Calculations on orthorhombic Zn₂SSe (Ima2, no. 46) with Stillinger-Weber (force field) yield a volume per atom of 21.5 Å³ per atom.
Calculations on rhombohedral CdSnN₂ (R3m, no. 160) with PET-OMAD-S (machine-learned potential) yield a volume per atom of 15.7 Å³ per atom.
Calculations on Ni2CuAl3 (P4mm) (+0.8% uniaxial strain along [001]) with MACE-MPA-0 (machine-learned potential) yield a volume per atom of 12.6 Å³ per atom.
Calculations on tetragonal BaPbGe₂O₆ (P4/mmm, no. 123) with PBE yield a volume per atom of 12.5 Å³ per atom.
Calculations on tetragonal Ba₂ZrTiO₆ (P4mm, no. 99) (-1.2% (001) biaxial strain) with PBE yield a volume per atom of 14.1 Å³ per atom.
With CHGNet 0.3.0 (machine-learned potential), we obtain for MAX-phase V₂GaN a volume per atom of 11.7 Å³ per atom.
Calculations on In2Ga3AlP6 (Cm) (+3% uniaxial strain along [010]) with PET-OMAD-S (machine-learned potential) yield a volume per atom of 22.1 Å³ per atom.
Calculations on monoclinic Ba₂YCu₅S₆ (C2/m, no. 12) (-0.75% (100) biaxial strain) with PBE yield a volume per atom of 20.4 Å³ per atom.
With PBEsol, we obtain for tetragonal NbP (I4₁md, no. 109) a volume per atom of 15.5 Å³ per atom.
Calculations on orthorhombic HfZrO₄ (Cmmm, no. 65) (-0.8% uniaxial strain parallel to [001]) with PET-OMat-S (machine-learned potential) yield a volume per atom of 12.9 Å³ per atom.
Calculations on rhombohedral Ba₂BiTaO₆ (R3̄, no. 148) with revTPSS yield a volume per atom of 15.9 Å³ per atom.
With PET-MAD-S 1.6 (machine-learned potential), we obtain for tetragonal Mg₂HgSeTe₂ (I4̄m2, no. 119) (+3.6% (001) biaxial strain) a volume per atom of 32.3 Å³ per atom.
With SevenNet-l3i5 (machine-learned potential), we obtain for monoclinic In₄GaSb₅ (Cm, no. 8) (+1.2% (001) biaxial strain) a volume per atom of 35.6 Å³ per atom.
Calculations on TiWCoAl (Pmmm) with PBE yield a volume per atom of 14.2 Å³ per atom.
Calculations on hexagonal SnGe (P6₃mc, no. 186) (-1.2% (112̄0) biaxial strain) with LDA yield a volume per atom of 27.8 Å³ per atom.
Calculations on B2 RuSc with PBE yield a volume per atom of 16.5 Å³ per atom. When it is measured, the volume is 16.43 Å³/atom (diffraction).